DFT results

At the DFT-PBEsol level, 4H-GeC (P6₃mc, #186) (remark: without LO-TO splitting) shows a highest phonon wavenumber at q = 0 (without LO–TO splitting) of 771 1/cm.

At the DFT-PBE level, Ba₂ZrNbO₆ (Fm-3m, #225) (remark: without LO-TO splitting) shows a highest phonon wavenumber at q = 0 (without LO–TO splitting) of 719 1/cm.

According to DFT-r2SCAN, TiTaRu2 (P4/mmm) (at 4 GPa) (remark: without LO-TO splitting) has a highest phonon wavenumber at q = 0 (without LO–TO splitting) of 280 1/cm.

According to SevenNet-0 (machine-learned potential), CsAg₂I₃ (Cmcm, #63) (remark: without LO-TO splitting) has a highest phonon wavenumber at q = 0 (without LO–TO splitting) of 118 1/cm.

According to DFT-PBE, a 2D sheet of MoSe₂ (+2% uniaxial strain in its plane, at right angles to a shortest lattice vector, other dimensions held) (remark: without LO-TO splitting) has a highest phonon wavenumber at q = 0 (without LO–TO splitting) of 339 1/cm.

According to CHGNet 0.3.0 (machine-learned potential), IrCu2 (P-3m1) (-3% biaxial strain in the (0001) plane) (remark: without LO-TO splitting) has a highest phonon wavenumber at q = 0 (without LO–TO splitting) of 207 1/cm.

At the GFN1-xTB (tight binding) level, a sheet of TiSe2 (+3% biaxial strain in its plane) (remark: without LO-TO splitting) shows a highest phonon wavenumber at q = 0 (without LO–TO splitting) of 213 1/cm.

According to MACE-MPA-0 (machine-learned potential), Au₂MgGeS₄ (I-42m, #121) (remark: without LO-TO splitting) has a highest phonon wavenumber at q = 0 (without LO–TO splitting) of 299 1/cm.

At the PET-OMat-S (machine-learned potential) level, NbCo₂Ni (Pmm2, #25) (remark: without LO-TO splitting) shows a highest phonon wavenumber at q = 0 (without LO–TO splitting) of 255 1/cm.

At the SevenNet-l3i5 (machine-learned potential) level, hexagonal perovskite RbNiCl₃ (remark: without LO-TO splitting) shows a highest phonon wavenumber at q = 0 (without LO–TO splitting) of 280 1/cm.

Experimentally, InN (F-43m) has a highest zone-centre phonon of 457 cm⁻¹ (film, Raman scattering). At the DFT-PBEsol level, rock-salt InN (+2.4% biaxial strain in the (001) plane, other dimensions held) (remark: without LO-TO splitting) shows a highest phonon wavenumber at q = 0 (without LO–TO splitting) of 286 1/cm.

At the PET-MAD-S 1.6 (machine-learned potential) level, ordered Sc₀.₇₅In₀.₂₅N (P4/mmm, #123) (-2% uniaxial strain along [100]) (remark: without LO-TO splitting) shows a highest phonon wavenumber at q = 0 (without LO–TO splitting) of 616 1/cm.